Calculated properties

## KCd2Ge2As3 (space group #166)
GGA-PBEsol results
volume: 26 Å³/atom

## RhLi7 (space group #225)
SG4 results
volume: 15 Å³/atom

## magnesium acetylide (space group #136), -0.8% (001) biaxial strain
GGA-PBEsol results
volume: 12 Å³/atom

## B20 MnSi (space group P213), +1% biaxial strain in the (110) plane
CHGNet 0.3.0 (machine-learned potential) results
volume: 11 Å³/atom
measured: unstrained MnSi (P213): volume = 11.82 Å³/atom (diffraction)

## Rb2TiWN4 (space group I-4)
r²SCAN results
volume: 19 Å³/atom

## Na2CdSnSSe3 (space group #8)
HSE results
volume: 30 Å³/atom

## CoCu2Al4 (space group #166)
GGA-PBEsol results
volume: 13 Å³/atom

## potassium oxide (space group #166)
rev-vdW-DF2 results
volume: 24 Å³/atom
measured: K2O (Fm-3m): volume = 22.22 Å³/atom (diffraction)

## silica (space group #19), -1% (001) biaxial strain
MACE-MPA-0 (machine-learned potential) results
volume: 15 Å³/atom
measured: unstrained SiO2 (P212121): volume = 15.57 Å³/atom (diffraction)

## Fe3Pt (space group #10)
MEAM (force field) results
volume: 13 Å³/atom
measured: Fe3Pt (Pm-3m): volume = 12.97 Å³/atom (diffraction)

## Ca4Sb2S (space group #122), +1% (001) biaxial strain
GGA-PBEsol results
volume: 28 Å³/atom

## SrAu4Sn (space group F-43m)
PET-OMAD-S (machine-learned potential) results
volume: 21 Å³/atom

## alpha-sodium monouranate
GGA-PBEsol results
volume: 14 Å³/atom
measured: Na2UO4 (Pccn): volume = 14.49 Å³/atom (diffraction)

## ZrCo2 (space group Fd-3m)
optPBE-vdW results
volume: 14 Å³/atom
measured: volume = 13.89 Å³/atom (diffraction)

## cubic hafnium(IV) nitride, uniaxially strained by -2.4% along [111]
HISS results
volume: 11 Å³/atom
measured: unstrained Hf3N4 (I-43d): volume = 10.75 Å³/atom (diffraction)

## CdPbHg4Se2Te4 (space group C2)
MACE-MPA-0+D3(BJ) (machine-learned potential) results
remark: doubtful: it relaxed to a cell whose proportions differ from the given one's by over 8%
volume: 30 Å³/atom

## CH7N7O4 (space group Pc), -1% biaxial strain in the (001) plane
r2SCAN+D3(BJ) results
volume: 9 Å³/atom
measured: unstrained CH7N7O4 (Pc): volume = 9.59 Å³/atom (293 K, diffraction)

## Sn4S3Te (space group Amm2)
DFT-LDA results
volume: 25 Å³/atom

## TaW3 (space group #71), +3% (100) biaxial strain
r²SCAN results
volume: 17 Å³/atom

## Nb4CrB6 (space group Cmmm)
PET-OMat-S (machine-learned potential) results
volume: 11 Å³/atom

## ordered In0.875Al0.125Sb (space group #38), uniaxially strained by -3% along [010]
GGA-PBEsol results
volume: 33 Å³/atom

## ordered PbS0.5Te0.5 (space group #166), R-3m chemical order, 38% hetero-pairs
HSE results
volume: 30 Å³/atom

## ZnAl2SiN4 (space group #6)
GGA-PBEsol results
volume: 10 Å³/atom

## ordered Ba0.25Ca0.75MgBiH (space group #107)
r²SCAN results
volume: 23 Å³/atom